Q: What does N12 give for a (110) slab of orthorhombic ZrIrGa2 (Cmcm) (slab thickness = 7.7 Å)?
A: The work function φ is 3.18 eV.

Experiment gives IrSi (Pnma) a work function of 5.08 eV (photoemission in UHV).
Q: What does hybrid DFT (HSE06) give for a (010) slab of monoclinic IrSi (P2_1/c) (slab thickness = 6.8 Å)?
A: The work function φ is 4.86 eV.

Task: estimate the WC result for a (110) slab of orthorhombic PtGe (slab thickness = 9.4 Å).
Answer: work function φ 4.66 eV

Q: What does HISS give for neutral antisite Ti on the vanadium sublattice (Ti_{V}) in a sheet of TiV2Se6 (calculated in a cell of 27 atoms) (remark: doubtful: this k-mesh is coarse for a metal)?
A: The work function φ is 6.08 eV.

Task: estimate the hybrid DFT (HSE06) result for a (10-10)-oriented film of RuCoCu (roughly 9 Å in thickness, outermost Cu sites occupied by Ni) (remark: doubtful).
Answer: work function φ 4.27 eV

Task: estimate the SG4 result for the (11-20) surface of Hf3VAl2C2 (P3m1) (6.3 Å film).
Answer: work function φ 3.22 eV

Task: estimate the optB88-vdW result for a (010) slab of orthorhombic Mg2Rh3Si (Cmmm) (slab thickness = 19.0 Å).
Answer: work function φ 4.50 eV

Q: What does vdW-DF3-opt1 give for a (100) slab of orthorhombic Ti2ZnAl3 (Cmmm) (slab thickness = 7.7 Å)?
A: The work function φ is 4.30 eV.

Q: What does DFT (r2SCAN) give for a (001) slab of orthorhombic TiRh2 (Pnma) (slab thickness = 15.6 Å)?
A: The work function φ is 4.36 eV.

Task: estimate the hybrid DFT (HSE06) result for the (110) surface of NbRuRhAl (P4mm) (8.5 Å film).
Answer: work function φ 4.42 eV

Q: What does DFT-LDA give for a (010) slab of orthorhombic PtAg (Pmmn) (slab thickness = 11.8 Å) (remark: doubtful: the cells may differ in a second way, such as a distortion that only some of them made, so their differences needn't come from the stated change)?
A: The work function φ is 5.45 eV.

Task: estimate the rVV10 result for a (10-10) slab of trigonal HgBi2 (P-3m1) (slab thickness = 7.8 Å) (remark: doubtful).
Answer: work function φ 4.31 eV

Q: What does BLYP give for the (100) surface of CoPtPdNi (I-4m2) (7.5 Å film)?
A: The work function φ is 4.80 eV.

Q: What does HLE17 give for a neutral Te vacancy (VTe) (next to 1 Mn and 2 Ti) in a sheet of Ti2MnTe6 (calculated in a cell of 27 atoms) (remark: doubtful)?
A: The work function φ is 5.92 eV.

Task: estimate the DFT (r2SCAN) result for a (100) slab of tetragonal WRhPt (I4mm) (slab thickness = 6.9 Å).
Answer: work function φ 4.69 eV

Task: estimate the hybrid DFT (HSE06) result for a (101) slab of tetragonal MoRu3Si2 (P4/mmm) (slab thickness = 11.0 Å).
Answer: work function φ 4.33 eV